{"formula": "ScPd", "sg": "Pm-3m, cubic", "xc": "DFT-HSE06", "lattice parameter a [angstrom]": 3.296, "experiment": "a = 3.283 Å (experimental lattice constant quoted from earlier work)"}
{"formula": "C14 ZrAl2", "sg": "P63/mmc", "xc": "DFT-r2SCAN", "cell volume per atom [Å³/atom]": 17.6}
{"formula": "ferberite (FeWO4)", "sg": "P2/c", "xc": "DFT-r2SCAN", "remark": "in its own antiferromagnetic order", "net magnetization [μ_B/atom]": 0.00}
{"formula": "rock salt sodium hydride", "xc": "HSEsol", "lattice parameter a [angstrom]": 4.778, "experiment": "a = 4.89 Å (rock salt)"}
{"formula": "diamond-cubic germanium", "xc": "HSE06+D3", "zone-center transverse-optic mode frequency ωTO [1/cm]": 313, "ωLO(q → 0) [1/cm]": 313, "experiment": "zone-centre TO phonon 298 cm⁻¹ (diamond, 300 K, Raman phonon), zone-centre LO phonon 301 cm⁻¹ (diamond, 298 K)"}
{"formula": "Li2SO4·H2O", "sg": "P21, monoclinic", "case": "r²SCAN-relaxed geometry", "xc": "G0W0@PBE", "calculated min. direct gap [eV]": 9.48}
{"formula": "α-tin selenide", "sg": "Pnma, orthorhombic", "xc": "HSEsol", "lattice parameter a [angstrom]": 11.397, "unit-cell parameter b [angstrom]": 4.101, "lattice parameter c [angstrom]": 4.486, "experiment": "a = 11.502, b = 4.153, c = 4.443 Å (alpha-SnSe, GeS type, orthorhombic Pnma, Pnma setting, powder x-ray diffraction, on the paper's own axes)"}
{"formula": "HgCl2 (mercuric chloride)", "sg": "Pnma, orthorhombic", "xc": "DFT (LDA)", "formation energy [eV per atom]": -0.77, "experiment": "formation enthalpy -224.3 kJ/mol (orthorhombic)"}
{"formula": "1T-zirconium disulfide", "case": "r2SCAN+rVV10 optimized structure", "xc": "G0W0 and the Bethe-Salpeter equation, for the lowest exciton, which may be dark or indirect", "remark": "estimated for the indirect exciton, with the direct one at 2.44 eV", "calculated optical bandgap [eV]": 1.77, "experiment": "band gap 1.68 eV (1T octahedral layered)"}
{"formula": "CaV2O6", "sg": "C2/m", "xc": "BEEF-vdW", "cell volume per atom [Å³/atom]": 15.2}
{"formula": "trirutile-type nickel tantalate", "case": "r²SCAN-relaxed geometry", "xc": "DFT-HSE06", "remark": "on the structure from r²SCAN, of the electrons alone, at long wavelengths", "refractive index": 2.20, "birefringence": 0.101}
{"formula": "antifluorite beryllium carbide", "xc": "B3LYP", "calculated E_gap [eV]": 2.74}
{"formula": "weissbergite (TlSbS2)", "sg": "P-1", "case": "on the r2SCAN+rVV10 structure", "xc": "DFT-HSE06", "calculated min. direct gap [eV]": 1.88, "experiment": "smallest direct gap 1.69 eV (300 K, reflectivity)"}
{"formula": "perovskite holmium cobaltite", "xc": "DFT (LDA)", "remark": "4f levels left out", "calculated E_gap [eV]": 0.28}
{"formula": "Li4GeS4 (lithium thiogermanate)", "sg": "Pnma, orthorhombic", "xc": "r²SCAN+D3", "cell volume per atom [Å³/atom]": 18.1, "experiment": "volume 18.59 Å³/atom (diffraction)"}
{"formula": "rock salt potassium chloride", "sg": "Fm-3m, cubic", "xc": "BEEF-vdW", "formation energy [eV per atom]": -2.15, "experiment": "formation enthalpy -436.75 kJ/mol (298.15 K)"}